Simulation summary

Formula; Symmetry; Case; Theory; Remark; Magnetization M [Bohr magnetons per atom]; experimental value
orthorhombic AgAu3Cr2Ni2; Fmmm; on the lattice of Cr2Pd2AgAu3; rVV10; -; 1.04; -
rhombohedral Cl6CoTi; R-3; on the lattice of MnTiCl6; PBEsol; -; 0.38; -
rhombohedral Co7Mo3NbW2; R3m; -; r2SCAN; -; 0.80; -
tetragonal Cl4FFeK2; P4/mmm; -; LDA; not the ground state; 0.62; -
hexagonal SV; P63mc; spins up-up-down-down; r2SCAN; -; 0.00; -
FeCo4In5; P4/mmm; -0.8% uniaxial strain along [110]; PBEsol; -; 0.31; -
cubic CoRu2Sb; Fm-3m; +3% biaxial strain in the (111) plane; rVV10; -; 0.66; -
hexagonal AsC2Mn4Ni; P-6m2; +1.6% biaxial strain in the (11-20) plane; HISS; -; 1.59; -
Cs2MnF6; P-3m1; +2% biaxial strain in the (0001) plane, other dimensions held; LDA; -; 0.33; -
hexagonal Fe3Sn; P63/mmc; +1% biaxial strain in the (10-10) plane; HSE06; doubtful: the cells may differ in a second way, such as a distortion that only some of them made, so their differences needn't come from the stated change; 2.16; Fe3Sn (P63/mmc): net moment 1.7 μB/atom (at 2 K, by SQUID magnetometry, on a single crystal)
cubic AgCd2Ce; Fm-3m; -; r2SCAN; -; 0.28; -
rhombohedral F2NiPt; R-3m; -; mBEEF; -; 0.50; -
tetragonal Co2Ni5Sn; I4/mmm; -; LDA; -; 0.58; -
Gd4PtHg2Ga; Pmmm; -2.25% uniaxial strain along [010]; HSE06; -; 3.66; -
MgFe2Pd9; P4/mmm; -; PBEsol; -; 0.69; -
BaEuCu2Se2F2; P4mm; -2% biaxial strain in the (001) plane; r2SCAN; -; 0.87; -
hexagonal CrMnP2; P63/mmc; -; PBEsol+SOC; -; 0.29; -
monoclinic AgI4Ni; C2; -; PBEsol; -; 0.00; -
trigonal Cl6FeKY; P312; -; PBEsol+SOC; -; 0.44; -
LiZrCoSi; F-43m; on the lattice of LiZrIrSi; HSE06; -; 0.00; -
monoclinic CoFe5GeMn; P2/m; P2/m order with 32% unlike pairs; HSE06; -; 2.30; -
trigonal CaO6Rh2; P-31m; -; SCAN; -; 0.44; -
orthorhombic Ru2Si4Ti3V; Amm2; -1.5% uniaxial strain along [010]; PBEsol; -; 0.06; -
orthorhombic AlO3Ti; Pnma; -; HSE06; -; 0.20; -
CrS4Sb; -; free-standing 2D crystal; HSE06; not the ground state; 0.48; -
Co8Cu; I4/mmm; -; PBEsol; -; 1.41; -
tetragonal CoIn6NiPd4; I4/mmm; -; r2SCAN; -; 0.13; -
CrMn2Pd; Fm-3m; -; PBEsol+SOC; doubtful: the cells may be in different spin or electronic states, so their differences needn't come from the stated change; 2.45; -
monoclinic MnPtSSe3; Pm; spins parallel; optB86b-vdW; -; 0.46; -
tetragonal Mn2Sn2Tm; I4/mmm; -; r2SCAN; -; 1.88; -
Fe2PdAl2B2; Cmmm; -2.4% biaxial strain in the (001) plane; LDA; -; 0.25; -
tetragonal Fe8V; I4/mmm; -0.75% biaxial strain in the (001) plane; PBEsol; doubtful; 1.74; -